NbSF2 (P4/mmm, #123) by GGA-PBE -> N(E) within ~0.4 eV of E_F 0.484 states/eV per atom
MnFe2Co (P2/m, #10), substitutional Ni impurity at the Fe site, 25% Ni doping by revPBE -> N(E) within ~0.4 eV of E_F 1.175 states/eV per atom, electron spin polarization in an energy window around E_F -7.74 %, total spin moment m_s of the cell 16.91 Bohr magnetons, largest single-site spin moment (m_max) 2.653 Bohr magnetons
RuFeCl6 (P-31m, #162), neutral Fe self-interstitial, 24 atoms/cell by rev-vdW-DF2 -> N(E) within ~0.4 eV of E_F 0.917 states/eV per atom, electron spin polarization in an energy window around E_F -43.29 %, total spin moment m_s of the cell 18.78 Bohr magnetons, largest single-site spin moment (m_max) 3.572 Bohr magnetons
ordered Hf0.75Ti0.25N (Pm-3m, #221), neutral Hf-on-Ti antisite defect, 32 atoms/cell by GGA-PBEsol -> N(E) within ~0.4 eV of E_F 0.325 states/eV per atom
Co2NiSi6 (P-3m1, #164), substitutional In impurity at the Si site (next to 1 Co and 3 Ni), 1/24 substitution by GGA-PBEsol -> N(E) within ~0.4 eV of E_F 0.254 states/eV per atom
WMo2 (P-3m1, #164), substitutional Ta impurity at the W site, 1/9 substitution by GGA-PBEsol -> N(E) within ~0.4 eV of E_F 0.553 states/eV per atom
MgZnSe2 (P4/mmm), Cl substituting for Se (next to 4 Mg and 2 Zn), 1 in 16 by revPBE -> N(E) within ~0.4 eV of E_F 0.050 states/eV per atom
Si4CGe3 (P1, #1), substitutional N impurity at the C site, 1/4 substitution by LDA -> N(E) within ~0.4 eV of E_F 0.130 states/eV per atom
C11b Hf2Cu, substitutional Pt impurity at the Cu site, 1-in-9 doping, with -0.8% equibiaxial strain parallel to (001) by GGA-PBEsol -> N(E) within ~0.4 eV of E_F 0.559 states/eV per atom
Hf2TiCN2 (P-3m1, #164) by GGA-PBE -> N(E) within ~0.4 eV of E_F 0.338 states/eV per atom
Ni4SnSi3 (Pmm2) by rSCAN -> N(E) within ~0.4 eV of E_F 0.308 states/eV per atom
ZrCl3 (P63/mcm), neutral Cl vacancy, 24-atom cell by PBE+D3(BJ) (remark: doubtful) -> N(E) within ~0.4 eV of E_F 0.418 states/eV per atom
ThCr2Si2 (I4/mmm, #139), substitutional Ta impurity at the Th site, 1/5 substitution by GGA-PBEsol -> N(E) within ~0.4 eV of E_F 0.836 states/eV per atom, total spin moment m_s of the cell 0.000 Bohr magnetons, largest single-site spin moment (m_max) 1.844 Bohr magnetons
Ta2NbVTeSe7, 2D form by RPBE -> N(E) within ~0.4 eV of E_F 0.496 states/eV per atom, electron spin polarization in an energy window around E_F 10.88 %, largest single-site spin moment (m_max) 1.453 Bohr magnetons
Au2PbPSb (Amm2, #38) by GGA-PBE -> N(E) within ~0.4 eV of E_F 0.361 states/eV per atom
Co (Fm-3m, #225) by GGA-PBEsol -> N(E) within ~0.4 eV of E_F 1.118 states/eV per atom, electron spin polarization in an energy window around E_F -62.37 %, largest single-site spin moment (m_max) 1.696 Bohr magnetons; vs measured: Co (cubic close-packed (fcc), nanocrystalline, Fm-3m): ordered moment 1.8 μB (film, 21.6 nm, for Co, 300 K, SQUID magnetometry)